DFT results

Within DFT-r2SCAN, B3CaGaO7 (space group Cmme) is found to have a bulk over shear modulus of 1.65, a longitudinal sound speed of 9.31 km/s, a transverse sound speed of 5.39 km/s, a mean sound speed of 5.98 km/s, a Debye temperature of 864 K and a minimum lattice thermal conductivity of 2.6 W/(m K).
Within DFT-r2SCAN, ZrMnAl (space group Imma) (remark: metallic, and in good metals electrons carry most of the heat) is found to have a bulk over shear modulus of 1.06, a longitudinal sound speed of 6.07 km/s, a transverse sound speed of 3.92 km/s, a mean sound speed of 4.30 km/s, a Debye temperature of 495 K and a minimum lattice thermal conductivity of 1.2 W/(m K).
Within r2SCAN+U, K2MnF5·H2O (space group P21/m) is found to have a bulk over shear modulus of 1.86, a longitudinal sound speed of 3.57 km/s, a transverse sound speed of 2.00 km/s, a mean sound speed of 2.23 km/s, a Debye temperature of 279 K and a minimum lattice thermal conductivity of 0.75 W/(m K).
Within DFT-r2SCAN, SrAl3Ge (space group I4mm) (remark: metallic, and in good metals electrons carry most of the heat) is found to have a bulk over shear modulus of 2.80, a longitudinal sound speed of 4.78 km/s, a transverse sound speed of 2.35 km/s, a mean sound speed of 2.64 km/s, a Debye temperature of 282 K and a minimum lattice thermal conductivity of 0.68 W/(m K).
Ca3InNSb2 (space group Immm) was studied in r2SCAN+rVV10 (remark: metallic, and in good metals electrons carry most of the heat), where its bulk over shear modulus equals 1.87, its longitudinal sound speed equals 4.53 km/s, its transverse sound speed equals 2.53 km/s, its mean sound speed equals 2.82 km/s, its Debye temperature equals 289 K and its minimum lattice thermal conductivity equals 0.63 W/(m K).
Within DFT-r2SCAN, Ag3Au4Pd (space group I4/mmm) (remark: metallic, and in good metals electrons carry most of the heat) is found to have a bulk over shear modulus of 4.55, a longitudinal sound speed of 3.44 km/s, a transverse sound speed of 1.42 km/s, a mean sound speed of 1.60 km/s, a Debye temperature of 186 K and a minimum lattice thermal conductivity of 0.53 W/(m K).
In5S7 (space group C2/m) was studied in DFT-r2SCAN (remark: metallic, and in good metals electrons carry most of the heat), where its bulk over shear modulus equals 1.92, its longitudinal sound speed equals 3.91 km/s, its transverse sound speed equals 2.17 km/s, its mean sound speed equals 2.42 km/s, its Debye temperature equals 253 K and its minimum lattice thermal conductivity equals 0.57 W/(m K).
AuPd2Pt (space group R-3m) was studied in DFT-r2SCAN (remark: metallic, and in good metals electrons carry most of the heat), where its bulk over shear modulus equals 3.88, its longitudinal sound speed equals 4.01 km/s, its transverse sound speed equals 1.76 km/s, its mean sound speed equals 1.98 km/s, its Debye temperature equals 236 K and its minimum lattice thermal conductivity equals 0.67 W/(m K).
beta-TeO2 (space group Pbca) was studied in r2SCAN+rVV10, where its bulk over shear modulus equals 1.98, its longitudinal sound speed equals 3.33 km/s, its transverse sound speed equals 1.83 km/s, its mean sound speed equals 2.04 km/s, its Debye temperature equals 245 K and its minimum lattice thermal conductivity equals 0.63 W/(m K). As measured, TeO2 (P41212) has a transverse speed of sound of 0.617 km/s (slow shear mode). As measured, TeO2 (P43212) has a mean speed of sound of 1.907 km/s (single crystal, 303 K) and a Debye temperature of 231.9 K (single crystal, 303 K, from elastic constants, resonant ultrasound elastic constants). As measured, TeO2 (tetragonal, P41212) has a longitudinal speed of sound of 3.512 km/s (298 K, Hill average from single-crystal constants, ultrasonic pulse).
Within DFT-r2SCAN, GeO3Sr (space group P212121) is found to have a bulk over shear modulus of 1.99, a longitudinal sound speed of 4.62 km/s, a transverse sound speed of 2.54 km/s, a mean sound speed of 2.83 km/s, a Debye temperature of 341 K and a minimum lattice thermal conductivity of 0.89 W/(m K).
Within r2SCAN+rVV10, LiCaI3 (space group P21/m) is found to have a bulk over shear modulus of 2.15, a longitudinal sound speed of 2.24 km/s, a transverse sound speed of 1.20 km/s, a mean sound speed of 1.34 km/s, a Debye temperature of 120 K and a minimum lattice thermal conductivity of 0.23 W/(m K).
Within r2SCAN+rVV10, Ge2La6Se3Si (space group C2/m) (remark: metallic, and in good metals electrons carry most of the heat) is found to have a bulk over shear modulus of 1.73, a longitudinal sound speed of 4.38 km/s, a transverse sound speed of 2.51 km/s, a mean sound speed of 2.78 km/s, a Debye temperature of 268 K and a minimum lattice thermal conductivity of 0.54 W/(m K).
Ag2GeS2Se2Sr (space group C2) was studied in DFT-r2SCAN, where its bulk over shear modulus equals 2.58, its longitudinal sound speed equals 3.47 km/s, its transverse sound speed equals 1.76 km/s, its mean sound speed equals 1.97 km/s, its Debye temperature equals 203 K and its minimum lattice thermal conductivity equals 0.46 W/(m K).
Cu3Ga4La2Ni (space group P-4m2) was studied in DFT-r2SCAN (remark: metallic, and in good metals electrons carry most of the heat), where its bulk over shear modulus equals 4.16, its longitudinal sound speed equals 4.12 km/s, its transverse sound speed equals 1.76 km/s, its mean sound speed equals 1.99 km/s, its Debye temperature equals 225 K and its minimum lattice thermal conductivity equals 0.62 W/(m K).
Ag2Sc3Sn (space group Cmmm) was studied in DFT-r2SCAN (remark: metallic, and in good metals electrons carry most of the heat), where its bulk over shear modulus equals 3.44, its longitudinal sound speed equals 4.29 km/s, its transverse sound speed equals 1.96 km/s, its mean sound speed equals 2.21 km/s, its Debye temperature equals 239 K and its minimum lattice thermal conductivity equals 0.60 W/(m K).
Ca2O6PdRu (space group C2/m) was studied in DFT-r2SCAN (remark: metallic, and in good metals electrons carry most of the heat), where its bulk over shear modulus equals 3.23, its longitudinal sound speed equals 6.56 km/s, its transverse sound speed equals 3.07 km/s, its mean sound speed equals 3.46 km/s, its Debye temperature equals 454 K and its minimum lattice thermal conductivity equals 1.4 W/(m K).